HSE06 hybrid DFT predicts that NaAgYInI6 [R3] (+2% biaxial strain in the (0001) plane) has a computed band gap of 3.25 eV.
r2SCAN meta-GGA predicts that Nb4Co3Ir5 [P2/m] has a net moment of 0.51 μB/atom.
PET-OMAD-S (machine-learned potential) predicts that B₂AsSb [R3m, #160] (on the lattice of B2PSb) has a lowest optical phonon at the zone centre (negative if imaginary) of 71.05 cm⁻¹.
WC predicts that hexagonal TaB₂ has a volume of 9.1 Å³/atom. In experiments on TaB2 (P6/mmm), the volume is 8.93 Å³/atom (diffraction).
PET-OMAD-S (machine-learned potential) predicts that Si₂S₃O [C2, #5] (+2% biaxial strain in the (010) plane) has an energy relative to the unstrained cell of 3.953 meV/atom and a mean in-plane stress, positive in tension of 1.527 GPa.
MACE-MPA-0 (machine-learned potential) gives Ag₂TlBiCl₆ [R3, #146] a volume of 29.8 Å³/atom.
PET-MAD-S 1.6 (machine-learned potential) gives In5N2AsSb2 [Cm] a shear modulus (Hill average) of 27.57 GPa, a Young's modulus (Hill average) of 72.70 GPa, a Poisson's ratio (Hill average) of 0.318, a longitudinal speed of sound in a polycrystal of 4.061 km/s, a transverse speed of sound in a polycrystal of 2.096 km/s and an elastic Debye temperature of 241.0 K.
DFT (PBEsol) gives Hf2Ti2CN3 [P4mm] a lowest optical phonon at the zone centre (negative if imaginary) of 116.1 cm⁻¹, a resistivity from phonons at 300 K (in the basal plane) of 19.43 μΩ cm, a resistivity from phonons at 300 K (along c) of 54.01 μΩ cm, an electron-phonon coupling constant λ of 0.698 and an electrons' mean free path at 300 K of 4.108 nm.
DFT (PBEsol) gives Cu₄Zr₂Se₃S₃ [Cm, #8] a shear modulus (Hill average) of 22.86 GPa, a Young's modulus (Hill average) of 60.27 GPa, a highest zone-centre vibration of the computed cell of 361.9 cm⁻¹, an energy of mixing from Cu2ZrS3 and Cu2ZrSe3 in the C2/m structure of 9.483 meV/atom, a Poisson's ratio (Hill average) of 0.318 and a longitudinal speed of sound in a polycrystal of 3.943 km/s.
MS-PBEl gives BeGePAs [Cc, #9] a hole mass (harmonic mean over directions) of 0.245 m_e.
DFT (PBEsol) predicts that InAl₂Sb₃ [I4̄m2, #119] has a lowest optical phonon at the zone centre (negative if imaginary) of 44.70 cm⁻¹.
r2SCAN meta-GGA predicts that SrNi2Si2 [I4/mmm] (-2.4% biaxial strain in the (001) plane) has a lattice constant a of 3.951 Å, a lattice constant c of 10.54 Å, a density of 5.271 g/cm³, a mean distance to the nearest neighbour of 2.450 Å, a shortest distance from Si to its first shell of neighbours of 2.267 Å and a longest distance from Si to its first shell of neighbours of 2.267 Å.
PET-OMat-S (machine-learned potential) predicts that Ca₂N₂F [C2/c, #15] (+2% biaxial strain in the (001) plane) has a lowest optical phonon at the zone centre (negative if imaginary) of 129.0 cm⁻¹.
DFT (PBEsol) predicts that Co₄N [Pm3̄m, #221] (+2.4% biaxial strain in the (001) plane, other dimensions held) has a lowest optical phonon at the zone centre (negative if imaginary) of 85.50 cm⁻¹.
HSE06 hybrid DFT gives BaIrH6 [R-3m] an energy of formation of -0.16 eV/atom.
r2SCAN meta-GGA predicts that spinel Ge₃N₄ (at 2.5 GPa) (remark: without LO-TO splitting) has a top optical phonon of 867 cm-1. In experiments on Ge3N4 (Fd-3m) at ambient pressure, the highest zone-centre phonon is 856 cm⁻¹ (powder, Raman spectroscopy).